Computed values

NiAg$_{2}$Al$_{5}$ in Pmm2, orthorhombic was studied in MACE-MPA-0 (machine-learned potential), where its volume equals 16 Å³/atom.
Within SevenNet-0 (machine-learned potential), Si$_{2}$P$_{2}$S in Cmc2$_{1}$, orthorhombic is found to have a shear modulus (Hill average) of 23.25 GPa, a Young's modulus (Hill average) of 57.15 GPa, a Poisson's ratio (Hill average) of 0.229, a longitudinal speed of sound in a polycrystal of 5.169 km/s, a transverse speed of sound in a polycrystal of 3.064 km/s and an elastic Debye temperature of 371.3 K.
Within DFT (PBE), a sheet of HfTiSe4 (remark: doubtful) is found to have a density of states within about 0.4 eV of the Fermi level of 0.189 states/eV per atom.
A neutral Ti-on-Zr antisite in ZrTiN2 in R-3m (32-atom cell, from the pure elements) was studied in DFT (PBEsol), where its formation energy equals 0.1 eV.
Within WC, the (11$\bar{2}$0) facet of CSi$_{3}$ in R3m, rhombohedral (8.3-Å-thick slab) is found to have a theoretical band gap of 0.0 eV.
The (110) surface of GeSiO4 in C2221 (10.0 Å film) was studied in HSE06@PBE, where its ionization potential equals 9.4 eV.
Within DFT (PBEsol), the (110) facet of zincblende gallium(III) antimonide in F$\bar{4}$3m, cubic (4.3-Å-thick slab) is found to have a surface energy of 0.5 J/m2.
Within WC, Ba$_{2}$ScTaS$_{6}$ in R$\bar{3}$, rhombohedral is found to have a theoretical band gap of 0.7 eV.
The (101) facet of rutile germanium(IV) oxide (7.3-Å-thick slab) was studied in DFT (PBEsol), where its ionization potential equals 7.3 eV.
Within GLLB-SC, a 2D sheet of δ-gallium monoselenide in P6$_{3}$mc, hexagonal (thickness of 3 layers) is found to have an electron effective mass of 0.15 m_e.
A (0001) film of Cu (about 13 Å thick, with Rh for the outermost Cu) was studied in DFT-LDA, where its work function equals 5.8 eV.
BaPtSi in P2$_{1}$3, cubic was studied in DFT (PBE), where its lattice constant a equals 6.723 Å. As measured, BaPtSi (P213) has a = 6.633 Å.
NbMo$_{3}$S$_{8}$ in Pmm2, orthorhombic was studied in DFT-LDA, where its density of states within about 0.4 eV of the Fermi level equals 0.241 states/eV per atom.
Within PBE+D3(BJ), the (100) facet of BAl$_{2}$P$_{2}$As in Imm2, orthorhombic (7.3-Å-thick slab) is found to have a theoretical band gap of 1.0 eV.
Within SevenNet-0 (machine-learned potential), the (001) surface of TiSiGe in P2/c (9.0 Å film) is found to have a surface energy of 0.9 J/m2.
Within DFT (PBE), a 2D sheet of Sn$_{3}$Te$_{2}$Se$_{4}$ is found to have an electron affinity of 5.0 eV.
CuAg$_{3}$In$_{4}$S$_{8}$ in Pm, monoclinic was studied in DFT (PBEsol), where its energy of mixing from AgInS2 and CuInS2 in the Ama2 structure equals 8.007 meV/atom.
Within HSE06@PBE, the (10-10) surface of KTlCl2 in P-3m1 (11.2 Å film) is found to have a theoretical band gap of 4.6 eV.
Within rev-vdW-DF2, a 2D sheet of rhombohedral tungsten(IV) sulfide (thickness of 2 layers) is found to have a cleavage energy of 0.4 J/m2.
Ge$_{2}$PbSiN$_{4}$O$_{2}$ in P1, triclinic was studied in MACE-MPA-0+D3(BJ) (machine-learned potential), where its bulk modulus equals 63 GPa.
The (11-20) surface of Sn4GeSeTe4 in R3m (8.8 Å film) was studied in HSE06 hybrid DFT, where its ionization potential equals 4.9 eV.
ordered Mg$_{0.5}$Cd$_{0.5}$Se in R3m, rhombohedral was studied in r2SCAN meta-GGA, where its volume equals 28 Å³/atom.
NbMo$_{2}$WSe$_{8}$ in Pmm2, orthorhombic was studied in PBE+D3(BJ), where its volume equals 20 Å³/atom.
double perovskite Ca$_{2}$ZnWO$_{6}$ was studied in PET-OMAD-S (machine-learned potential), where its bulk modulus equals 149 GPa.
Within revPBE, the (001) surface of tetragonal WSi2 in I4/mmm (7.8 Å film) is found to have a density of states within about 0.2 eV of the Fermi level of 0.586 states/eV per atom.
Within PBE+D3(BJ), a 2D sheet of InGaSSe in P3m1, trigonal (thickness of 2 layers) (remark: doubtful) is found to have an electron affinity of 4.2 eV.
Ge2Sc2Se2Te3 in Cm was studied in DFT (PBEsol), where its shortest distance between two atoms equals 2.608 Å.
Within DFT (PBEsol), Y$_{3}$Si$_{2}$I in P$\bar{3}$m1, trigonal is found to have a volume of 26 Å³/atom.
Within PET-OMat-S (machine-learned potential), Sn$_{2}$SiGe$_{3}$N$_{8}$ in Pm, monoclinic is found to have a shear modulus (Hill average) of 54.82 GPa, a Young's modulus (Hill average) of 141.0 GPa, a highest zone-centre vibration of the computed cell of 874.2 cm⁻¹ and an energy of mixing from Sn3Ge3N8 and Si3Ge3N8 in the P-6 structure of 51.33 meV/atom.
Within MACE-MPA-0 (machine-learned potential), TiVSi$_{4}$ in Amm2, orthorhombic is found to have a shear modulus (Hill average) of 89.12 GPa and a Young's modulus (Hill average) of 216.4 GPa.
Within DFT-LDA, YTaBr$_{4}$Cl$_{4}$ in P2, monoclinic is found to have an electron effective mass of 1.59 m_e.
Within PET-OMat-S (machine-learned potential), NiRu$_{3}$ in Pm$\bar{3}$m, cubic is found to have a volume of 13 Å³/atom.